## stannite Cu2ZnSiTe4 (I-42m, #121)
r2SCAN+rVV10 results
computed bandgap energy: 0.5 eV
experiment: band gap = 1.47 eV (stannite, 300 K, direct)

## WNiRu (Cmcm, #63)
r2SCAN results
volume: 13 Å^3/atom

## Pd6GeSb2 (P-62m, #189)
r2SCAN results
formation energy from the elements: -0.5 eV per atom

## Ni2TiSiO6 (P-1)
r2SCAN+U results
formation energy from the elements: -2.4 eV per atom

## KNbF6 (potassium hexafluoroniobate) (Fm-3m, #225)
r2SCAN results
volume: 24 Å^3/atom
experiment: KNbF6 (P-4c2): volume = 16.85 Å³/atom (diffraction)

## Pt3In2As4 (Pca2_1, #29), without spin polarization
r2SCAN+rVV10 results
volume: 19 Å^3/atom

## Ga(CO3)F (P2/c, #13)
r2SCAN+rVV10 results
formation energy from the elements: -2.0 eV per atom

## Ga2RuO5 (P-1, #2)
r2SCAN results
formation energy from the elements: -1.6 eV per atom

## Ag3VO4 (Cmcm)
HSE06 results
computed minimum direct band gap: 2.87 eV
ρ_calc: 5.67 g/cm3
energy relative to competing phases: 21 meV/atom

## Li4V3Mo5N12 (P321, #150)
r2SCAN results
ρ_calc: 6.28 g/cm3
energy relative to competing phases: 58 meV/atom
E_coh per atom: 5.34 eV per atom
density of states at the Fermi level: 0.17 per eV per atom

## MnFeGa2Rh4O12 (Pmm2, #25)
r2SCAN+U results
formation energy from the elements: -1.5 eV per atom

## Tl2TeO6 (P2_12_12_1, #19)
r2SCAN+rVV10 results
formation energy from the elements: -1.0 eV per atom

## Hf3O4H4 (P2_1/m, #11), element: Hf
r2SCAN results
average screening-induced shift of the hafnium 4f7/2 level: 0.92 eV

## Cr2Ge (P-3m1)
r2SCAN results
computed minimum direct band gap: 0.20 eV

## CaSc2Si2 (Cmce, #64)
r2SCAN results
remark: the magnetic order is undecided
maximum on-site magnetic moment: 0.26 Bohr magnetons
saturation magnetization: 0.05 T
magnitude of the spin polarization at the Fermi level: 60 %

## Sr5C2Te (Pmm2, #25)
r2SCAN results
formation energy from the elements: -0.5 eV per atom

## Sr2CuNiCoFeN4 (P2, #3)
r2SCAN results
formation energy from the elements: -0.4 eV per atom

## RbPaS3 (I4/mcm, #140)
HSEsol results
computed minimum direct band gap: 2.19 eV
ρ_calc: 4.92 g/cm3

## MnFeGe2 (P4/mmm, #123)
r2SCAN results
formation energy from the elements: 0.1 eV per atom

## Zr2SiSe6 (Pm, #6)
r2SCAN+rVV10 results
formation energy from the elements: -1.2 eV per atom

## Sc2AlN3 (Cmc2_1, #36)
r2SCAN results
volume: 11 Å^3/atom

## Cu5AlO3S (P-1, #2)
r2SCAN+rVV10 results
computed bandgap energy: 0.2 eV

## Sn2Ge2Sb5 (P-3m1, #164)
r2SCAN+rVV10 results
formation energy from the elements: 0.0 eV per atom

## CuInO (P-3)
r2SCAN results
formation energy from the elements: -0.9 eV per atom